First-principles data

Experimentally, K4ZnP2 (R-3m) has a volume of 34.53 Å³/atom (diffraction). Within r2SCAN meta-GGA, rhombohedral K4ZnP2 (R-3m) is found to have an average volume per atom of 34.1 Å³/atom.
The (10-14) surface plane of rhombohedral Nd2InTe (R-3m) was studied in r2SCAN+rVV10, where its E_surf equals 0.80 J m-2.
orthorhombic Sr3NiZn2 (Pnma) was studied in r2SCAN meta-GGA, where its average volume per atom equals 29.4 Å³/atom.
The (010) surface of La2InSb (Cmcm) was studied in r2SCAN meta-GGA, where its E_surf equals 0.54 J m-2.
tetragonal LiBa7W8O32 (I-4) was studied in r2SCAN meta-GGA, where its average volume per atom equals 16.5 Å³/atom.
double perovskite Ba2NiMoO6 (Fm-3m) was studied in r2SCAN+U (on a learned potential's structures, which DFT didn't relax again where its forces were small, with any size correction from that potential's own relaxations), where its V_O hopping barrier E_mig for the easiest percolating pathway equals 1.48 eV.
orthorhombic ScIrAs (Pnma) was studied in r2SCAN meta-GGA, where its total magnetic moment per atom equals 0.00 μ_B/atom.
Ba4Ag3In (Pm) was studied in r2SCAN meta-GGA, where its total magnetic moment per atom equals 0.00 μ_B/atom.
rhombohedral SrGa2Br6 (R3) was studied in r2SCAN meta-GGA, where its modulus of rigidity equals 3 GPa and its elastic modulus (E) equals 7 GPa.
Within r2SCAN meta-GGA, the (521) surface plane of tetragonal Nb5Ni4P4 (I4/m) (treated as non-magnetic) is found to have an E_surf of 2.26 J m-2.
Within the study of a defect in HSE06 (with r2SCAN+rVV10's lattice and size correction), a molybdenum-for-scandium substitution (MoSc) in rhombohedral ScSb3Te6 (R-3m) is found to have a donor level below the CBM (HSE06) of 1.01 eV and a depth of the deepest CTL from the closest band edge (HSE06 hybrid functional) of 0.01 eV.
The (120) surface plane of orthorhombic Ti5Si4 (Pnma) was studied in r2SCAN meta-GGA, where its work function equals 4.01 eV.
monoclinic Ni4Ge3Si (P21/m) was studied in r2SCAN meta-GGA, where its modulus of rigidity equals 75 GPa and its elastic modulus (E) equals 195 GPa.
The (111) surface plane of tetragonal SmTiPt6 (P4/mmm) was studied in r2SCAN meta-GGA, where its work function equals 4.27 eV.
Within RPBE, the (10-11) surface plane of rhombohedral Hf4N3 (R3m) (remark: on the first side of (10−11), with the saddle 2.65 eV below the gas) is found to have a RPBE activation energy for N2 dissociation from the gas phase of 0.00 eV.
Within r2SCAN meta-GGA, the (01-11) surface plane of trigonal HfTiInN (P-3m1) is found to have a work function of 3.94 eV.
tetragonal LaAuSb2 (P4/nmm) was studied in r2SCAN+rVV10, where its E_f equals -0.87 eV per atom.
Within HSE06 hybrid DFT, 3C-germanium carbide is found to have a calculated energy gap of 2.39 eV.
A neutral Te vacancy in CdGaSbTe (R3m) (Te-rich) was studied in r2SCAN+rVV10, where its formation enthalpy equals 2.18 eV.
Within r2SCAN meta-GGA, monoclinic Cd3Zn2TeSe4 (C2) is found to have a density of 5.54 g/cc, an energy above the convex hull of competing phases of 19 meV atom⁻¹ and a cohesive energy per atom of 2.59 eV per atom.
tetragonal Mg4VO5 (I4/m) was studied in r2SCAN+U+rVV10, where its density equals 4.02 g/cc and its energy above the convex hull of competing phases equals 11 meV atom⁻¹.
The (0001) surface plane of trigonal Na8Tl7Ni8GaF48 (P312) was studied in r2SCAN meta-GGA, where its E_surf equals 0.30 J m-2.
Within HSE06 hybrid DFT, orthorhombic CdC2N4H8S2Br2 (Pnma) is found to have a calculated Eg (direct) of 4.34 eV.
Within r2SCAN meta-GGA, monoclinic Ga4SnO8 (C2/m) is found to have an E_f of -2.03 eV per atom.
A neutral niobium-site vacancy (VNb) in tetragonal NbPt6Cd (P4/mmm) (under niobium-rich conditions) was studied in r2SCAN meta-GGA, where its formation enthalpy equals 4.01 eV.
Within r2SCAN meta-GGA, orthorhombic Mg2CdS3 (Fdd2) is found to have a density of 3.03 g/cc, an energy above the convex hull of competing phases of 21 meV atom⁻¹ and a cohesive energy per atom of 3.59 eV per atom.
Within r2SCAN+rVV10, Cd2ZnS3 (Imm2) is found to have a density of 4.66 g/cc, an energy above the convex hull of competing phases of 11 meV atom⁻¹ and a cohesive energy per atom of 3.09 eV per atom.
tetragonal BaRuB (P4/nmm) was studied in r2SCAN meta-GGA, where its average volume per atom equals 25.7 Å³/atom.
Within HSE06 hybrid DFT, tetragonal MgHgS2 (P-4m2) is found to have a calculated Eg (direct) of 2.09 eV, a calculated Eg^SOC of 2.08 eV, a density of 4.95 g/cc and an energy above the convex hull of competing phases of 14 meV atom⁻¹.
Within r2SCAN meta-GGA, orthorhombic ScInSe3 (Fddd) is found to have an average volume per atom of 25.6 Å³/atom.
Within the study of a defect (r2SCAN, against HSE06's band edges), interstitial Be in Sn3GeO8 (Immm) is found to have a mid-gap defect formation energy in the most favourable chemical-potential limit of -1.17 eV and an energy to form the interstitial from its elemental reservoir at a mid-gap Fermi level of -4.44 eV.
Within r2SCAN+rVV10, monoclinic ScTa3O9 (P21/m) is found to have an E_f of -3.27 eV per atom.